Q: What does SCAN+rVV10 give for LiInAs in P-3m1 (remark: doubtful: the cell isn't fully relaxed)?
A: The average volume per atom is 22.4 A^3/atom.

Q: What does r2SCAN+D3(BJ) give for GaIn$_5$S$_3$Se$_3$ in P3m1?
A: The average volume per atom is 27.1 A^3/atom.

Q: What does SevenNet-0 (machine-learned potential) give for ZnAl3 in I4/mmm?
A: The average volume per atom is 16.3 A^3/atom.

Task: estimate the r2SCAN+D3(BJ) result for AtI$_3$ in Cmc2$_1$.
Answer: average volume per atom 45.0 A^3/atom

Task: estimate the GGA-PBEsol result for Al$_2$GaPtSr$_2$ in P$\bar{6}$m2.
Answer: average volume per atom 25.0 A^3/atom

Task: estimate the LDA result for CrGe in P2$_1$3.
Answer: average volume per atom 12.6 A^3/atom

Q: What does GGA-PBEsol give for Ba$_3$OZn in Pm$\bar{3}$m?
A: The average volume per atom is 31.0 A^3/atom.

Q: What does GGA-PBEsol give for ordered SrRu$_2$SiAs$_{0.5}$P$_{0.5}$ in Amm2 (uniaxial strain ε = -2% along [010])?
A: The average volume per atom is 17.6 A^3/atom.

In the lab, LaMg2 (Fd-3m) shows a volume of 28.14 Å³/atom (diffraction).
Q: What does r²SCAN give for C15 LaMg$_2$?
A: The average volume per atom is 28.3 A^3/atom.

Task: estimate the GGA-PBEsol result for ordered Ge$_{0.375}$Si$_{0.625}$ in R3m (uniaxial strain ε = -0.8% along [0001]).
Answer: average volume per atom 20.9 A^3/atom

Q: What does r2SCAN+rVV10 give for CsCl-type CoSi in Pm$\bar{3}$m?
A: The average volume per atom is 10.5 A^3/atom.

Experiment gives BaTe (Fm-3m) a volume of 42.62 Å³/atom (diffraction).
Task: estimate the GGA-PBEsol result for rock-salt BaTe in Fm-3m.
Answer: average volume per atom 41.8 A^3/atom

Q: What does GGA-PBEsol give for GeI$_6$InSb in P312?
A: The average volume per atom is 40.6 A^3/atom.

Task: estimate the HSE03 result for IrSi$_2$Ti in Pmc2$_1$.
Answer: average volume per atom 14.0 A^3/atom

Experiment gives unstrained Ag3PS4 (Pmn21) a volume of 21.32 Å³/atom (diffraction).
Q: What does CHGNet 0.3.0 (machine-learned potential) give for Ag$_3$PS$_4$ in Pmn2$_1$ (+1% biaxial strain parallel to (001))?
A: The average volume per atom is 22.3 A^3/atom.

Task: estimate the PET-OMat-S (machine-learned potential) result for SnPtS2Se2 in Imm2.
Answer: average volume per atom 24.7 A^3/atom